Crystal  Space group  Case  Theory  Remark  Result  experimental value
hexagonal TiHfGe  #189  -  PBEsol+DMFT  -  largest persistent d-electron local moment in the paramagnet 0.137 μB; maximum short-time (τ = 0) d-shell moment 1.633 μB; mass enhancement factor 1.115  -
orthorhombic GeClBr  #31  point defect Au_Ge, sublattice concentration 1/8  HSE06  -  computed widest gap in the density of states around E_F 2.507 eV; computed energy gap between occupied and unoccupied states 0.000 eV  -
HfFeCo4  F-43m  -  HSE03  -  N(E) within ~0.4 eV of E_F 0.466 states/eV per atom; spin polarisation of the electronic states near the Fermi level -23.88 %; largest atomic spin magnetic moment 3.310 μB  -
cubic SnV6Ge  #200  point defect Va_Sn×, periodic cell with 32 atoms  PBEsol  -  N(E) within ~0.4 eV of E_F 1.383 states/eV per atom  -
rock-salt ScP  -  -  LDA  -  volume per atom 17.6 Å³ per atom  volume = 18.74 Å³/atom (diffraction)
VSiGe  P3212  -  AM05  -  N(E) within ~0.4 eV of E_F 0.492 states/eV per atom  -
rhombohedral Hg3CdTe4  #160  -  HISS  -  computed min. direct gap 0.472 eV  -
CrPt6Cu  Fm-3m  neutral Cr-on-Cu antisite, 32-atom cell  AM05  doubtful  total magnetization of the cell 11.78 μB  -
trigonal GaInMn2La6S14  #143  -  r²SCAN  not the ground state  harmonic average of the effective mass of holes over crystal directions 2.939 m₀; G_VRH 28.43 GPa; polycrystalline Young's modulus (Hill) 72.81 GPa; largest atomic spin magnetic moment 4.410 μB; E_mix (ref. La3MnGaS7 and La3MnInS7, both P63) 1.506 meV atom⁻¹; polycrystalline Poisson's ratio ν (Hill average) 0.280  -
Sn2GeSi3N8  R3m  neutral N vacancy (next to 1 Ge and 3 Si), 28-atom cell, from the pure elements  GAM  doubtful: it includes the strain energy of another functional's geometry  E_form 2.50 eV  -
tetragonal AlYN2  #123  -  HSE06  -  average electron effective mass 0.15 m₀  -
tetragonal Sn4Rh(001)  #142  11.6 Å thin film  WC  -  computed bandgap energy 0.00 eV  -
rhombohedral Sn4Cu2Ni(0001)  #166  8.8 Å thin film  LDA  -  N(E) within ~0.2 eV of E_F 0.675 states/eV per atom  -
Cd2Zn4SeTe5  P1  B substituting for Zn (site 1 of 4), 1 in 8  HSE06  -  substitution energy 3.90 eV  -
tetragonal Pd8Cr  #139  -  HSE06  not the ground state  N(E) within ~0.2 eV of E_F 0.626 states/eV per atom; spin polarisation of the electronic states near the Fermi level 65.46 %; largest atomic spin magnetic moment 3.645 μB  -
tetragonal TiTlCs2Br6  #139  point defect Se_Br, sublattice concentration 1/18  MACE-MPA-0 (machine-learned potential)  -  substitution energy 0.88 eV  -